Simulation summary

Q: What does HSE06@PBE give for alpha-F₂Pb (Pnma, no. 62)?
A: The computed electronic band gap is 5.48 eV.
Experimentally, F2Pb (Fm-3m) has a band gap of 5.84 eV (298 K, reflectance).